Computed values

- ordered Cd0.5Hg0.5S (space group #216): mBJ calculated E_g 1.43 eV
- BaVS3 (space group #194), +1.5% shear strain between [0001] and [1-100]: SevenNet-l3i5 (machine-learned potential) strain energy per atom 0.008 meV per atom, shear component of the stress tensor 0.008 GPa
- beta-NaFeO2-type ZnGeN2, +1.5% uniaxial strain along [010]: CHGNet 0.3.0 (machine-learned potential) strain energy per atom 1.094 meV per atom, uniaxial tensile stress (negative in compression) 2.015 GPa
- ordered NbS0.5Se1.5 (space group #156): PBE+D3(BJ) density ρ 6.104 g/cc, average nearest-neighbor distance 2.551 angstrom, a 3.393 angstrom, lattice parameter c 12.41 angstrom, average of the 6 shortest interatomic distances from the Nb site 2.563 angstrom
- cubic SrTiO3 (space group #221), +1.5% biaxial strain in the (001) plane: PET-MAD-S 1.6 (machine-learned potential) average volume per atom 12.2 Å³ per atom; vs observed: unstrained SrTiO3 (Pm-3m): volume 11.91 Å³/atom (diffraction)
- ordered GeS0.5Te0.5 (space group #6): LDA average volume per atom 23.5 Å³ per atom
- double perovskite Sr2CuWO6, +1.5% uniaxial strain along [100]: GGA-PBE lattice parameter c 8.523 angstrom, density ρ 6.691 g/cc, average nearest-neighbor distance 2.087 angstrom, shortest Cu nearest-neighbour distance 2.015 angstrom, longest Cu bond length in the first coordination shell 2.024 angstrom, mean strain normal to the load axis -0.682 %; vs observed: unstrained Sr2CuWO6 (I4/m): a = 5.417, c = 8.398 Å (diffraction)
- SrGa2O4 (space group #9): LDA (remark: doubtful: it includes the strain energy of another functional's geometry) E_f -2.43 eV per atom
- Tl2SnCl6 (space group #225), -2.4% biaxial strain in the (001) plane: GGA-PBEsol average volume per atom 26.1 Å³ per atom; vs observed: unstrained Tl2SnCl6 (Fm-3m): volume 27.53 Å³/atom (diffraction)
- SnGeSiN4 (space group #6): SevenNet-l3i5 (machine-learned potential) average volume per atom 13.2 Å³ per atom
- CuInO2 (space group #156): LDA DOS within ~0.2 eV of E_F 0.414 states/eV per atom, mean carrier speed at the Fermi energy 1.950 10⁵ m/s
- Ru2Rh3CoAl6 (space group #47), -3% uniaxial strain along [001]: MACE-MPA-0 (machine-learned potential) strain energy per atom 11.61 meV per atom, uniaxial tensile stress (negative in compression) -9.261 GPa
- Mg2PdZn (space group #123), +0.5% uniaxial strain along [001]: revTPSS (remark: doubtful) mean carrier speed at the Fermi energy 9.510 10⁵ m/s
- WSTe (space group P-3m1): PBE+D3(BJ) density ρ 9.204 g/cc, average nearest-neighbor distance 2.522 angstrom, a 3.321 angstrom, lattice parameter c 12.97 angstrom, average of the 6 shortest interatomic distances from the W site 2.570 angstrom
- La2OSe2 (space group Pnma): GGA-PBEsol average volume per atom 24.5 Å³ per atom
- La2O2In2Se3S, sheet, on the lattice of La2O2Bi2Se3S: GGA-PBE E_vac − E_F 6.13 eV
- TiTaNbO6 (space group #12): LDA calculated E_g 0.00 eV
- MnAl2O4 spinel (space group #227): GGA-PBE density ρ 4.072 g/cc, average nearest-neighbor distance 1.953 angstrom, a 8.263 angstrom, average of the 4 shortest interatomic distances from the Mn site 2.019 angstrom; vs observed: density 4.077 g/cm³ (spinel, X-ray density from cell), a = 8.207 Å (spinel, prepared in N2-H2, inversion parameter 0.042)
- LiAuI4 (space group #14), +0.5% biaxial strain in the (001) plane: PBE+D3(BJ) (remark: doubtful) hole effective mass (harmonic mean over directions) 1.003 m₀
- CaZrPd4Bi2 (space group R-3m), +0.5% biaxial strain in the (0001) plane: GGA-PBE calculated E_g 0.00 eV
- ordered W0.2Mo0.8 (space group #139): r²SCAN DOS within ~0.2 eV of E_F 0.828 states/eV per atom
- Zr2SSe3 (space group C2), on the lattice of Sn2SSe3: GGA-PBEsol average nearest-neighbor distance 2.471 angstrom, average of the 4 shortest interatomic distances from the Zr site 2.493 angstrom
- Co2PtCu4 (space group #160), -3.6% biaxial strain in the (0001) plane, other dimensions held: GGA-PBE DOS within ~0.2 eV of E_F 0.709 states/eV per atom, spin polarisation of the electronic states near the Fermi level -55.06 %, largest on-site spin moment 1.612 μ_B
- YHf2TaO8 (space group #82): r²SCAN hole effective mass (harmonic mean over directions) 1.881 m₀
- ordered Ga0.5Al0.5N (space group #156), -0.75% uniaxial strain along [11-20]: LDA min. optical phonon freq. at Γ (imag. as negative) 182.4 cm^-1, average ε_∞ 4.996, direction-averaged n(0) 2.235; vs observed: Ga0.5Al0.5N (alloy, P63mc): electronic permittivity 4.4 (film, in the basal plane, infrared ellipsometry)
- InGa5Te6, sheet, +1.2% biaxial strain in its plane: GGA-PBEsol hole effective mass (harmonic mean over directions) 0.353 m₀, strain energy per atom 1.763 meV per atom, mean normal membrane stress (tension positive) 0.623 N/m
- Rb4Au6S5 (space group #157): PET-OMat-S (machine-learned potential) bulk modulus B 10 GPa
- layered LiCoO2, +1.5% uniaxial strain along [0001]: PET-OMAD-S (machine-learned potential) (remark: without LO-TO splitting) ω_max(Γ) 589 cm^-1; vs observed: unstrained LiCoO2 (rhombohedral layered, R-3m): highest zone-centre phonon 595 cm⁻¹ (Raman spectroscopy)
- PbCdSe2 (space group #123): GGA-PBEsol (remark: without LO-TO splitting) ω_max(Γ) 128 cm^-1
- HfTaNb2N4 (space group P2/m), at 7.5 GPa: r²SCAN average volume per atom 10.7 Å³ per atom
- ordered BaHf0.5Zr0.5Se3 (space group #164): GGA-PBE E_f -1.62 eV per atom
- zircon-type CaCrO4, -0.75% biaxial strain in the (001) plane: mBJ (remark: doubtful) hole effective mass (harmonic mean over directions) 6.088 m₀